Crystal  Symmetry  Case  Method  Remark  ω_max(Γ) [cm^-1]  experiment
ZnPb4S3Se2  I4/mmm, tetragonal  -  PET-OMAD-S (machine-learned potential)  without LO-TO splitting  326  -
InGaB2N4  P3m1, trigonal  -  MACE-MPA-0 (machine-learned potential)  without LO-TO splitting  1065  -
C2H12F6N6Ti  C2/m  -  r²SCAN+D3(BJ)  without LO-TO splitting  3573  -
Na2ZnSiTe4  I-4, tetragonal  -  PET-OMat-S (machine-learned potential)  without LO-TO splitting  339  -
C6H6N2O2Te  P-1, triclinic  pressurized to 1 GPa  r²SCAN+D3(BJ)  without LO-TO splitting  3462  -
Ir3Co4Ni  P4mm  -  MACE-MPA-0 (machine-learned potential)  without LO-TO splitting  230  -
InAl3N2As2  Cm  -  MACE-MPA-0 (machine-learned potential)  doubtful: it relaxed to a cell whose proportions differ from the given one's by over 8%; without LO-TO splitting  574  -
CH3N3O2S  P-1, triclinic  pressurized to 1.5 GPa  rVV10  without LO-TO splitting  3107  -
Nb3Cr  P63/mmc, hexagonal  -  PBEsol  without LO-TO splitting  372  -
FePtAl2  P4/mmm, tetragonal  -  PBEsol  without LO-TO splitting  451  -
HfTiRuNi  P4mm, tetragonal  -  PET-OMat-S (machine-learned potential)  without LO-TO splitting  282  -
Ni2Pd2SbAs  P4mm, tetragonal  -  SevenNet-l3i5 (machine-learned potential)  without LO-TO splitting  216  -
Y5Se7  C2/m, monoclinic  -  MACE-MPA-0 (machine-learned potential)  without LO-TO splitting  197  -
Ba3Pd2Zn2  Immm, orthorhombic  -  PET-OMat-S (machine-learned potential)  without LO-TO splitting  146  -
LaCuF4  P4/mmm, tetragonal  -  PBEsol  without LO-TO splitting  381  -
Ni3Ag2Cu2  C2/m, monoclinic  -  EAM (force field)  without LO-TO splitting  222  -
TiTa2W5  Pm  -  MACE-MPA-0 (machine-learned potential)  without LO-TO splitting  259  -
cubic magnesium silicide  -  +1.6% [111] uniaxial strain  PBEsol+D3(BJ)  without LO-TO splitting  302  unstrained Mg2Si (Fm-3m): highest zone-centre phonon = 266.9 cm⁻¹ (300 K, infrared-active TO mode)
CaLaMg  I4mm, tetragonal  -  SevenNet-l3i5 (machine-learned potential)  without LO-TO splitting  196  -
NiAg4Al5  P3m1, trigonal  -  PET-OMat-S (machine-learned potential)  without LO-TO splitting  335  -
YSc2SnC  P4/mmm, tetragonal  -  vdW-DF2  without LO-TO splitting  443  -
MgTi2Pt4Zn  R-3m, rhombohedral  -  PET-OMat-S (machine-learned potential)  without LO-TO splitting  306  -
Ca2MgPd4Ga3  P-4m2, tetragonal  -  PET-OMat-S (machine-learned potential)  without LO-TO splitting  253  -
TiNbGaC  Pm, monoclinic  -  PET-MAD-S 1.6 (machine-learned potential)  without LO-TO splitting  679  -